First-principles data

| formula | space group | system | theory | result | experimental value |
|---|---|---|---|---|---|
| orthorhombic CoWP | Pnma | -1.5% (001) biaxial strain | DFT (PBE) | lattice parameter a 5.702 Å; b-axis lattice constant 3.697 Å; unit cell dimension c 6.834 Å; ρ$_{calc}$ 12.62 g/cc; mean NN distance 2.242 Å; minimum first-shell coordination distance d$_{min}$ of W 2.396 Å | - |
| orthorhombic YZnPb | Imma | - | DFT (PBE) | lattice parameter a 5.474 Å; b-axis lattice constant 6.469 Å; unit cell dimension c 8.320 Å; ρ$_{calc}$ 8.149 g/cc; mean NN distance 2.996 Å | - |
| trigonal Mg$_3$CdZn$_2$S$_6$ | P3m1 | - | DFT (PBEsol) | lattice parameter a 3.944 Å; unit cell dimension c 19.39 Å; ρ$_{calc}$ 3.232 g/cc; mean NN distance 2.389 Å | - |
| cubic Sr$_2$FeI$_6$ | Fm$\bar{3}$m | at 2 gigapascals | DFT-LDA | lattice parameter a 10.26 Å; ρ$_{calc}$ 6.103 g/cc; mean NN distance 2.760 Å; minimum first-shell coordination distance d$_{min}$ of I 2.512 Å; maximum distance from I to its first-shell neighbors 2.512 Å; ΔV/V$_0$ -4.928 % | - |
| monoclinic Sb$_2$S$_3$ | C2/m | -1.5% (001) biaxial strain | PBE+D3(BJ) | lattice parameter a 13.83 Å; b-axis lattice constant 3.742 Å; unit cell dimension c 9.175 Å; ρ$_{calc}$ 4.773 g/cc; mean NN distance 2.509 Å; minimum first-shell coordination distance d$_{min}$ of Sb 2.484 Å | unstrained Sb2S3 (stibnite, Pnma): density 4.6276 g/cm³ (X-ray) |
| tetragonal K$_2$ZrWO$_6$ | P4/mmm | at 9 gigapascals | DFT (r2SCAN) | lattice parameter a 3.977 Å; unit cell dimension c 8.029 Å; ρ$_{calc}$ 5.875 g/cc; mean NN distance 2.103 Å; minimum first-shell coordination distance d$_{min}$ of K 2.774 Å; maximum distance from K to its first-shell neighbors 2.877 Å | - |
| NaLiCu2Se2 | P4mm | - | DFT (PBEsol) | lattice parameter a 3.914 Å; unit cell dimension c 6.778 Å; ρ$_{calc}$ 5.038 g/cc; mean NN distance 2.605 Å | - |
| TaMoS3Se | P-3m1 | - | PBE+D3(BJ) | lattice parameter a 3.258 Å; unit cell dimension c 24.34 Å; ρ$_{calc}$ 6.710 g/cc; mean NN distance 2.455 Å; minimum first-shell coordination distance d$_{min}$ of S 2.424 Å; maximum distance from S to its first-shell neighbors 2.439 Å | - |
| monoclinic NiPS$_3$ | C2/m | - | PBE+D3(BJ) | lattice parameter a 5.748 Å; b-axis lattice constant 9.961 Å; unit cell dimension c 6.446 Å; ρ$_{calc}$ 3.499 g/cc; mean NN distance 2.112 Å; conventional unit cell angle β 107.1 degrees | a = 5.812 Å (on the paper's own axes) |
| hcp Co | P63/mmc | at 15 GPa | DFT (PBEsol) | lattice parameter a 2.413 Å; unit cell dimension c 3.898 Å; ρ$_{calc}$ 9.958 g/cc; mean NN distance 2.396 Å; minimum first-shell coordination distance d$_{min}$ of Co 2.396 Å; maximum distance from Co to its first-shell neighbors 2.413 Å | Co (hcp, P63/mmc) at ambient pressure: a = 2.507, c = 4.072 Å (298 K); Co (α, hexagonal, P63/mmc) at ambient pressure: density 8.9 g/cm³ |
| monoclinic ordered Ge$_{0.5}$Si$_{2.5}$N$_4$ | Pm | -1% (001) biaxial strain | DFT (r2SCAN) | lattice parameter a 7.586 Å; b-axis lattice constant 2.905 Å; unit cell dimension c 7.707 Å; ρ$_{calc}$ 3.648 g/cc; mean NN distance 1.731 Å; minimum first-shell coordination distance d$_{min}$ of N 1.711 Å | - |
| orthorhombic LiCH$_3$O$_3$ | Pna2$_1$ | - | PBE+D3(BJ) | lattice parameter a 9.918 Å; b-axis lattice constant 6.397 Å; unit cell dimension c 4.825 Å; ρ$_{calc}$ 1.518 g/cc; mean NN distance 1.207 Å | a = 9.989, b = 6.504, c = 4.856 Å (X-ray diffraction, on the paper's own axes) |